LDA gives Cd2SSe (P3m1) (on the lattice of Hg2SSe) a computed smallest valence-to-conduction band gap at the same k-point of 0.500 eV.
HSE06 predicts that hexagonal lanthanum(III) bromide (biaxial ε∥ = +2.4%, (0001) plane) has a computed smallest valence-to-conduction band gap at the same k-point of 4.441 eV. In experiments on unstrained LaBr3 (P63/m), the band gap is 5.9 eV.